Task: estimate the r²SCAN result for a (10-10) slab of LaPd2Ga (space group P63/mmc) (film thickness 7.6 Å).
Answer: surface formation energy 1.40 J/m^2

Task: estimate the r2SCAN+SOC result for Ba substituting for La in La2Pt4Ga3Al (space group P-4m2) (1 in 8) (remark: doubtful: it includes the strain energy of another functional's geometry).
Answer: substitution energy 1.31 eV

Q: What does PET-OMat-S (machine-learned potential) give for a neutral vacant Au site (next to 3 In and 6 Mg) in MgAuIn (space group P-62m) (27 atoms per supercell, pure elements as reference)?
A: The formation enthalpy is 1.36 eV.

Q: What does vdW-DF2 give for the (100) surface of AgCu4Al2 (space group I4/mmm) (4.5 Å film) (remark: doubtful)?
A: The near-Fermi-level density of states (DOS, window half-width ≈ 0.2 eV) is 0.448 states/eV per atom.

Task: estimate the DFT-LDA result for a 2D slab of HfSeTe (space group P-3m1) (3-layer).
Answer: near-Fermi-level density of states (DOS, window half-width ≈ 0.2 eV) 0.209 states/eV per atom

Q: What does HSEsol give for a (100)-oriented film of Ta4N5 (approximately 14 Å thick, with O on the outermost N sites)?
A: The computed electronic band gap is 0.00 eV.

Task: estimate the r²SCAN result for V2TiMoO8 (space group Cmm2).
Answer: lattice parameter a 6.495 Å, lattice constant b 6.557 Å and unit-cell parameter c 5.839 Å

Task: estimate the PBEsol+DMFT result for LiSr2Fe2N3 (space group C2/c).
Answer: maximum dynamically screened moment of a d shell in the paramagnetic state 2.160 μ_B and maximum short-time (τ = 0) d-shell moment 2.529 μ_B

Q: What does r2SCAN+rVV10 give for Si-site Sb in diiron silicide (space group P-3m1) (doped with 25% antimony)?
A: The near-Fermi-level density of states (DOS, window half-width ≈ 0.4 eV) is 0.630 states/eV per atom, the spin polarization around the Fermi energy is -42.08 %, the net magnetic moment of the simulation cell (spin only) is 16.9 μ_B and the highest spin magnetic moment among all atomic sites is 2.827 μ_B.

Task: estimate the WC result for LiAgHgSiSe4 (space group Pc) (remark: doubtful: it includes the strain energy of another functional's geometry).
Answer: formation energy referenced to the Pmn21 phases of Li2HgSiSe4 and Ag2HgSiSe4 -1.605 meV/atom

Task: estimate the HSEsol result for the (100) surface of TiSi (space group Cmmm) (9.0 Å film) (remark: doubtful: it includes the strain energy of another functional's geometry).
Answer: surface formation energy 1.94 J/m^2

Task: estimate the r2SCAN+SOC result for face-centered tetragonal indium.
Answer: near-Fermi-level density of states (DOS, window half-width ≈ 0.4 eV) 0.396 states/eV per atom

Task: estimate the HISS result for Fe4Pd4Ni (space group I4/mmm).
Answer: near-Fermi-level density of states (DOS, window half-width ≈ 0.2 eV) 0.222 states/eV per atom, spin polarization around the Fermi energy -1.29 % and highest spin magnetic moment among all atomic sites 3.402 μ_B

Task: estimate the HLE17 result for S-site Ge (site 3 of 3) in Cu2CdSiS4 (space group Pmn21) (doped with 12.5% germanium).
Answer: computed max. energy gap near E_F 0.782 eV and computed HOMO-LUMO energy gap ΔE_HL 0.413 eV
As measured, undoped Cu2CdSiS4 (Pmn21) has an optical gap of 2.52 eV (at an unstated temperature, by diffuse reflectance spectroscopy).

Q: What does HSE give for a (010)-oriented film of MgCoGa2 (thickness ≈ 7 Å, indices referred to the ordered cell, In substituted for the outermost Ga)?
A: The computed electronic band gap is 0.00 eV.

Q: What does r2SCAN+rVV10 give for a (11-20) slab of BaOsCoO6 (space group P312) (film thickness 10.2 Å)?
A: The ionization energy is 5.86 eV.

Q: What does HSE06+D3(BJ) give for Te-site Ga in SnTeS4 (space group Pmn21) (substitution level 1/4)?
A: The computed HOMO-LUMO energy gap ΔE_HL is 0.000 eV.

Q: What does HSE give for a (100) slab of Pt2AgZn2 (space group P4/mbm) (film thickness 3.7 Å)?
A: The near-Fermi-level density of states (DOS, window half-width ≈ 0.2 eV) is 0.266 states/eV per atom.

Task: estimate the optPBE-vdW result for Ta-site W in Ta4CuTe4Se4 (space group I-4m2) (substitution level 1/8).
Answer: near-Fermi-level density of states (DOS, window half-width ≈ 0.4 eV) 0.570 states/eV per atom

Q: What does HSE give for a (010) slab of Cd2ZnS2Te (space group Imm2) (film thickness 4.2 Å)?
A: The computed electronic band gap is 2.16 eV.

Q: What does PET-OMAD-S (machine-learned potential) give for a (101) slab of HfTa4Nb5 (space group P4/mmm) (film thickness 6.4 Å)?
A: The surface formation energy is 2.44 J/m^2.

Q: What does GGA-PBEsol give for KNaMnH6 (space group F-43m)?
A: The mass density is 1.780 g/cm3, the mean nearest-neighbour distance is 1.885 Å, the lattice parameter a is 7.716 Å, the mean K–neighbor distance (12 nearest neighbors) is 2.743 Å and the mean Na–neighbor distance (12 nearest neighbors) is 2.743 Å.

Q: What does GGA-PBEsol give for La4FeCo3Sn4N4 (space group I-42m)?
A: The near-Fermi-level density of states (DOS, window half-width ≈ 0.4 eV) is 0.669 states/eV per atom, the spin polarization around the Fermi energy is -31.87 %, the highest spin magnetic moment among all atomic sites is 2.216 μ_B and the formation energy referenced to the P4/nmm phases of LaCoSnN and LaFeSnN is 4.845 meV/atom.

Task: estimate the MACE-MPA-0 (machine-learned potential) result for Al-site Ge (4-fold site) in La2Pd4ZnAl3 (space group C222) (substitution level 1/9) (remark: doubtful).
Answer: substitution energy -0.08 eV

Q: What does r2SCAN+SOC give for a (010) slab of Y2CuAl3 (space group Cm) (film thickness 8.9 Å)?
A: The surface formation energy is 1.41 J/m^2.

Q: What does HISS give for a 2D slab of zirconium disulfide (space group R-3m) (4-layer)?
A: The electron affinity is 5.29 eV.

Task: estimate the optB88-vdW result for a (11-20) slab of ZrNb3Al2C2 (space group P3m1) (film thickness 7.8 Å).
Answer: near-Fermi-level density of states (DOS, window half-width ≈ 0.2 eV) 0.608 states/eV per atom

Task: estimate the GGA-PBEsol result for a neutral vacant Te site (next to 3 La, 1 Sc and 2 Y) in La3Y2ScTe6 (space group C2/m) (supercell of 36 atoms).
Answer: near-Fermi-level density of states (DOS, window half-width ≈ 0.4 eV) 0.696 states/eV per atom

Task: estimate the SCAN result for HfZr2TiS4O4 (space group C2) (remark: doubtful).
Answer: electron band mass 0.63 m_0

Q: What does HSE give for In-site Hf (7-fold site) in Pd3In7 (space group Im-3m) (substitution level 1/28)?
A: The substitution energy is 0.64 eV.

Q: What does GGA-PBEsol give for Co-site Ir (next to 6 Co, 3 Cu and 3 Ni) in Co4NiCu2 (space group R3m) (doped with 25% iridium)?
A: The near-Fermi-level density of states (DOS, window half-width ≈ 0.4 eV) is 1.062 states/eV per atom, the spin polarization around the Fermi energy is -47.79 %, the net magnetic moment of the simulation cell (spin only) is 5.759 μ_B and the highest spin magnetic moment among all atomic sites is 1.738 μ_B.

Q: What does PBEsol+DMFT give for Fe3As (space group Pm-3n)?
A: The maximum dynamically screened moment of a d shell in the paramagnetic state is 1.843 μ_B and the maximum short-time (τ = 0) d-shell moment is 2.365 μ_B.